First-principles data

Crystal; Space group; Case; experiment; Theory; Remark; Result
Ru3Co6Ni5; P3m1; -; -; PBEsol; -; net magnetic moment 0.71 μB per atom
Cr3Te; No. 225; -; -; PBE; doubtful; "density of states within about 0.2 eV of the Fermi level 0.935 states/eV per atom; mean Fermi velocity 2.362 10⁵ m/s; largest spin moment on one atom 2.670 μB"
RuRhCo2; No. 65; +0.8% biaxial strain in the (001) plane; -; PBEsol; -; net magnetic moment 0.49 μB per atom
KNaGeAs2; No. 46; -0.5% biaxial strain in the (001) plane; -; PBE; -; "lattice constant a 6.617 Å; lattice constant b 6.766 Å; lattice constant c 12.99 Å; density 3.250 g/cm³; mean distance to the nearest neighbour 2.790 Å; shortest distance from As to its first shell of neighbours 2.482 Å"
iron monosilicide (FeSi); No. 225; -; FeSi (phase not stated): saturation moment per atom = 0.1 μB (5 K, disordered alloy, per Fe atom, magnetisation measurements); PBE; not the ground state; net magnetic moment 0.69 μB per atom
beta-diantimony tritelluride; No. 12; -; Sb2Te3 (R-3m): volume = 31.24 Å³/atom (diffraction); PBE+D3(BJ); -; volume 30.8 Å³ per atom
Al4NAs3; Pmm2; -; -; GFN1-xTB (tight binding); -; bulk modulus 69 GPa
Ge2SbGaTe5; P3m1; +1.6% biaxial strain in the (0001) plane; -; PBE; doubtful; density of states within about 0.2 eV of the Fermi level 0.232 states/eV per atom
CdMgS2; No. 160; +1.5% biaxial strain in the (0001) plane; -; AM05; -; "energy relative to the unstrained cell 3.272 meV/atom; mean in-plane stress, positive in tension 1.417 GPa"
Ta6AgAl; No. 200; +1.5% biaxial strain in the (001) plane; -; PBE; -; density of states within about 0.2 eV of the Fermi level 1.375 states/eV per atom
ThIr2Si2; No. 129; -1.5% biaxial strain in the (001) plane; -; SevenNet-0 (machine-learned potential); -; "energy relative to the unstrained cell 4.282 meV/atom; mean in-plane stress, positive in tension -2.674 GPa"
CaPbS2; R-3m; -; -; GW (G0W0 from PBE); -; calculated smallest direct gap 2.451 eV